Computed values

AM05 gives neutral sodium on the nickel site (NaNi) in Na2 Ni1 O2 (space group Immm) (relative to the pure elements, supercell of 35 atoms) (remark: doubtful: it includes the strain energy of another functional's geometry) a defect formation enthalpy ΔHf of 0.16 eV. r²SCAN gives the Al2 Ga1 P3 (010) surface (space group Imm2) (5.8-Å-thick slab) a CBM depth below vacuum of 4.94 eV. HSE06@PBE predicts that the aluminum nitride (110) surface (space group F-43m) (20.1-Å-thick slab) has a calculated bandgap of 4.10 eV. As measured, bulk AlN (zincblende, F-43m) has a band gap of 5.34 eV. BLYP predicts that the (110) surface of RuCuAl2 (space group P4/mmm) (8.6 Å film) (remark: doubtful) has an average DOS within approximately ±0.2 eV of the Fermi level of 0.402 states/eV per atom. r2SCAN+D3(BJ) gives a 2D form of S5 Se1 W3 (space group Cm) (1-layer slab) (remark: doubtful) a hole effective mass mh* harmonically averaged over directions of 0.409 m0. r2SCAN+D3(BJ) gives Bi substituting for Te (3-fold site) in Te6O11Br2 (space group Cmcm) (1 in 12) an a of 11.80 Å, a cell parameter along the b axis of 6.948 Å, a lattice parameter c of 15.65 Å, a mean distance between the dopant and its 3 nearest neighbours of 2.194 Å and a per-atom volume change ΔV/V0 of 0.935 %. GGA-PBEsol predicts that Sb substituting for Sn in half-Heusler ScAuSn (space group F-43m) (1 in 8) has a substitutional energy of 0.42 eV. GGA-PBEsol predicts that iron (space group Fm-3m) (remark: doubtful) has a polycrystalline Poisson's ratio ν (Hill average) of 0.245, a polycrystalline longitudinal elastic wave velocity vl of 7.858 km/s, a speed of sound (shear waves, polycrystal) of 4.569 km/s and an elastic-constant Debye temperature TD of 703.9 K. As measured, Fe (Im-3m) has a longitudinal speed of sound of 5.95 km/s (293 K) and a transverse speed of sound of 3.325 km/s (298 K). As measured, Fe (α, Im-3m) has a Debye temperature of 470 K (bulk). As measured, Fe (α, bcc, Im-3m) has a Poisson's ratio of 0.29. PET-MAD-S 1.6 (machine-learned potential) predicts that S3 Te1 Zn4 (space group Amm2) has an incompressibility of 66 GPa. GGA-PBE gives the (100) surface of TiSnO4 (space group I-4m2) (5.8 Å film) (remark: doubtful: it includes the strain energy of another functional's geometry) a surface energy γ of 0.61 J/m². r²SCAN gives the (100) surface of rutile WO2 (space group P42/mnm) (10.0 Å film) a work function Φ of 5.95 eV. Experimentally, WO2 (P21/c) has a work function of 4.95 eV. GFN1-xTB (tight binding) predicts that N6 Nb1 Ti5 (space group P-3m1) has a c44 of 107.5 GPa and a polycrystalline Poisson's ratio ν (Hill average) of 0.291. HSE06@PBE predicts that a 2D form of Ge1 S2 Se2 Sn1 (space group Pm) (1-layer slab) has a calculated min. direct gap of 1.026 eV. GGA-PBEsol gives Ba substituting for Sr in Sr2TiTaO6 (space group P4/mmm) (1 in 8) an average DOS within approximately ±0.4 eV of the Fermi level of 0.200 states/eV per atom. LDA predicts that Bi1 Ge2 Sb1 Se5 (space group Cm) (remark: doubtful: it includes the strain energy of another functional's geometry) has an excess enthalpy over a mechanical mixture of Cm Ge₂Sb₂Se₅ and Cm Ge₂Bi₂Se₅ of 2.384 meV atom⁻¹. GGA-PBE gives the Ni1 Pd1 (001) surface (space group Pmmn) (21.6-Å-thick slab) a calculated bandgap of 0.00 eV.